At the DFT (r2SCAN) level, Mg6RhAl2 (space group #189) shows a mean atomic volume of 19 Å³ per atom.
Measurements on Zr3In (Pm-3m) find a volume of 22.18 Å³/atom (diffraction). According to DFT (r2SCAN), Zr3In (space group #139) has a mean atomic volume of 23 Å³ per atom.
According to r²SCAN+rVV10, BaHSBr (space group #186) has a mean atomic volume of 29 Å³ per atom.
According to DFT (r2SCAN), NaOs2O5Cl2 (space group Amm2) has a mean atomic volume of 16 Å³ per atom.
In experiments on SnSb (Fm-3m), the volume is 28.79 Å³/atom (diffraction). According to DFT (r2SCAN), rock-salt SnSb (space group Fm-3m) has a mean atomic volume of 29 Å³ per atom.
At the DFT (r2SCAN) level, Mg3In2N (space group #166) shows a mean atomic volume of 19 Å³ per atom.
According to DFT (r2SCAN), Ca2Pd2Ge (space group Fdd2) has a mean atomic volume of 21 Å³ per atom.
At the DFT (r2SCAN) level, CaMg2Pd (space group #63) shows a mean atomic volume of 23 Å³ per atom.
Experiment gives Cs2In2(Te4O10)(TeO3)2 (P-1) a volume of 17.95 Å³/atom (298 K, diffraction). According to hybrid DFT (HSE06), Cs2In2(Te4O10)(TeO3)2 (space group #2) has a mean atomic volume of 19 Å³ per atom.
At the DFT (r2SCAN) level, Na2BeTiS4 (space group I-4) shows a mean atomic volume of 22 Å³ per atom.
According to DFT (r2SCAN), sodium lutetium fluoride (space group #36) has a mean atomic volume of 17 Å³ per atom.
According to r²SCAN+D4, GaB2F7 (space group #1) has a mean atomic volume of 14 Å³ per atom.
At the r²SCAN+rVV10 level, Sc4OsCl4 (space group #15) shows a mean atomic volume of 22 Å³ per atom.
At the DFT (r2SCAN) level, BaSbAsO6 (space group #149) shows a mean atomic volume of 15 Å³ per atom.
According to DFT (r2SCAN), ThMn2Ge2 (space group #139) has a mean atomic volume of 19 Å³ per atom.
According to rev-vdW-DF2, niobium trisulfide (space group #11) has a mean atomic volume of 18 Å³ per atom.
According to DFT-PBE, La2MgIr3 (space group R-3m) has a mean atomic volume of 20 Å³ per atom.
At the DFT (r2SCAN) level, RhPd2CdPb2 (space group Cmmm) shows a mean atomic volume of 21 Å³ per atom.
According to DFT (r2SCAN), CsCdSb (space group #198) has a mean atomic volume of 40 Å³ per atom.
According to r²SCAN+rVV10, InTa2Se4 (space group #44) has a mean atomic volume of 24 Å³ per atom.
When Mg2Cu (Fddd) is measured, the volume is 18.22 Å³/atom (diffraction). At the DFT (LDA) level, Mg2Cu (space group #62) shows a mean atomic volume of 18 Å³ per atom.
As measured, BaAg2As2 (I4/mmm) has a volume of 23.02 Å³/atom (295 K, diffraction). According to r²SCAN+rVV10, BaAg2As2 (space group #139) has a mean atomic volume of 23 Å³ per atom.
According to r²SCAN+rVV10, pyrite-type CdSe2 (space group #205) has a mean atomic volume of 24 Å³ per atom.
At the DFT-PBE level, BaCeRh2P2 (space group #164) shows a mean atomic volume of 21 Å³ per atom.